Computed values

MACE-MPA-0 (machine-learned potential) gives tetragonal InCu2La2 (space group P4/mbm, #127) an atomic volume of 24.4 Å^3/atom. Experimentally, it has a volume of 24.39 Å³/atom (diffraction).